Simulation summary

Within DFT-PBEsol, a (100)-oriented tetragonal ordered In0.2Ga0.8As surface [I-4, no. 82] (9.1 Å film) is found to have a calculated band gap of 0.84 eV. When In0.2Ga0.8As (alloy, F-43m) is measured, the band gap is 1.13 eV (film, 300 K, direct; epitaxial single crystal on (100) GaAs, n = 1e17-1e18 cm-3, electroreflectance).

Within PET-OMAD-S (machine-learned potential), Br substituting for Se (site 2 of 4) in Nb2WMoSe8 [Pmm2] (1 in 16) (remark: doubtful: it includes the strain energy of another functional's geometry) is found to have a substitution energy of -0.46 eV.

Within DFT (LDA), a N-on-O substitution (N_{O}) (site 6 of 6) in orthorhombic ordered Hf0.25Zr0.75O2 [Pmm2, no. 25] (1 in 16) is found to have a net spin moment of the cell of 1 μB and a largest spin moment on one atom of 0.416 μB.

Within MACE-MPA-0+D3(BJ) (machine-learned potential), neutral antisite Se on the Te sublattice (Se_{Te}) in trigonal W2S2SeTe [P3m1, no. 156] (24-atom cell, from the pure elements) is found to have a defect formation energy of -0.99 eV.

Within DFT-PBEsol, a freestanding sheet of MoSSe is found to have an electron affinity of 3.99 eV.

Within PBE0, orthorhombic magnesium zinc oxide (Mg5ZnO6) [Cmmm, no. 65] is found to have a calculated widest gap near the Fermi level of 5.405 eV and a calculated gap between filled and empty levels of 5.405 eV.

A neutral O vacancy (next to 1 Al and 2 Ga) in InGa2AlO6 [Cm] (30-atom cell, from the pure elements) was studied in DFT-PBE (remark: doubtful: it includes the strain energy of another functional's geometry), where its defect formation energy equals 5.18 eV.

orthorhombic In2Ga2As3Sb [Amm2, no. 38] was studied in MACE-MPA-0 (machine-learned potential), where its volume equals 28.3 Å³/atom.

Within PET-OMat-S (machine-learned potential), the (110) surface of L10 NiFe [P4/mmm] (10.5 Å film) is found to have a surface energy of 2.49 J/m2.

A freestanding sheet of orthorhombic NiTiO2Br2 [Pmm2, no. 25] (2 layers) was studied in LDA+U, where its cleavage energy equals 0.30 J/m2.

trigonal barium strontium zirconium oxide (BaSr2Zr3O9) [P-3m1, no. 164] was studied in rigid-ion Morse (force field), where its bulk modulus equals 181 GPa.

Within DFT (LDA), a freestanding sheet of rhombohedral WSSe [R3m, no. 160] (4 layers) (remark: doubtful) is found to have an ionization energy of 5.83 eV.

Within rVV10, monoclinic VMo3Te4S4 [Pm, no. 6] is found to have a density of states within about 0.4 eV of the Fermi level of 0.442 states/eV per atom and an energy of mixing from VMo3Te8 and VMo3S8 in the Pm structure of -16.91 meV/atom.

Within DFT-PBE, a Bi-on-Re substitution (Bi_{Re}) in a sheet of titanium rhenium sulfide (TiReS4) (under -0.75% of biaxial strain in its plane, 25% Bi) (remark: doubtful) is found to have a work function of 5.78 eV.

A Mn-on-W substitution (Mn_{W}) (site 1 of 2) in monoclinic ordered W0.75Mo0.25Si2 [P2/m, no. 10] (1 in 6) was studied in DFT-PBEsol, where its substitution energy equals 0.45 eV.

hexagonal diamond Si [P63/mmc] was studied in GW (G0W0 from PBE), where its calculated band gap equals 0.94 eV. When it is measured, the band gap is 1.2 eV (4-layer polytype, optical transmission).

Within revTPSS, a Bi-on-Si substitution (Bi_{Si}) (next to 3 Ge, 3 Mo, 2 Si and 2 W) in tetragonal WMo3Ge4Si4 [P4mm, no. 99] (1 in 8) is found to have a density of states within about 0.4 eV of the Fermi level of 0.232 states/eV per atom.

Within optB88-vdW, a Bi-on-W substitution (Bi_{W}) (next to 6 Te) in hexagonal WSeTe [P-6m2, no. 187] (under -0.5% of biaxial strain in the (0001) plane, 1 in 8) (remark: doubtful: it includes the strain energy of another functional's geometry) is found to have a substitution energy of 2.10 eV.

a (11-20)-oriented trigonal In2NAs surface [P3m1, no. 156] (3.9 Å film) was studied in DFT-PBEsol, where its electron affinity equals 3.78 eV.

Within DFT (r2SCAN), tetragonal silver indium gallium telluride (Ag2InGaTe4) [I-4, no. 82] is found to have an elastic Debye temperature of 174.7 K.

Within DFT-PBE, SbVSe4 [P2/m] is found to have a calculated band gap of 0.00 eV.

Within DFT-PBEsol, a (001)-oriented tetragonal Sc-Ag compound ScAg2 surface [I4/mmm, no. 139] (17.9 Å film) is found to have a calculated band gap of 0.00 eV.

tetragonal Ti-Ag compound Ti2Ag [I4/mmm, no. 139] was studied in DFT (LDA), where its lattice constant a equals 2.852 Å, its lattice constant c equals 11.80 Å, its density equals 7.045 g/cm³, its mean distance to the nearest neighbour equals 2.777 Å and its shortest distance between two atoms equals 2.740 Å. When it is measured, a = 2.95 Å (MoSi2 type (C11b)).

Within DFT-PBEsol, rhombohedral iron nickel titanium oxide (FeNiTi2O6) [R3, no. 146] is found to have an energy of formation of -2.22 eV/atom.

The (010) surface of SnGe2 [Imm2] (12.8 Å film, hydrogen-capped) was studied in PET-OMat-S (machine-learned potential), where its surface energy relative to the bulk and H2 molecules equals 0.356 J/m².

Within DFT-PBEsol, the (010) face of orthorhombic tantalum oxide (Ta2O5) [Pmmn, no. 59] (6.5 Å film) is found to have an electron affinity of 3.77 eV. Experimentally, Ta2O5 (phase not stated) has an electron affinity of 3.3 eV.

monoclinic Mg2SnSiN4 [Pc, no. 7] was studied in DFT-PBEsol, where its lattice constant a equals 5.485 Å, its lattice constant b equals 6.746 Å, its lattice constant c equals 5.454 Å, its density equals 4.271 g/cm³, its mean distance to the nearest neighbour equals 1.901 Å and its β of the conventional cell equals 104.3 °.

Within PBE+D3, orthorhombic SiSeS [I2_12_12_1, no. 24] (remark: doubtful: it includes the strain energy of another functional's geometry) is found to have an energy of mixing from SiS2 and SiSe2 in the I-42d structure of 8.006 meV/atom.

The (001) face of tetragonal cesium cadmium fluoride (Cs2CdF4) [I4/mmm, no. 139] (22.3 Å film) was studied in PW91, where its calculated band gap equals 4.01 eV.

A Sc-on-Y substitution (Sc_{Y}) in hexagonal Y-Pt compound YPt5 [P6/mmm, no. 191] (1 in 6) was studied in DFT-PBEsol, where its density of states within about 0.4 eV of the Fermi level equals 0.664 states/eV per atom.

The (11-20) surface of Ga2AlAs2Sb [P3m1] (10.3 Å film) was studied in DFT (r2SCAN), where its surface energy equals 0.64 J/m2.

LiH [Fm-3m] was studied in SevenNet-0 (machine-learned potential), where its energy of formation equals -0.41 eV/atom. Experimentally, it has a formation enthalpy of -90.5 kJ/mol (fcc).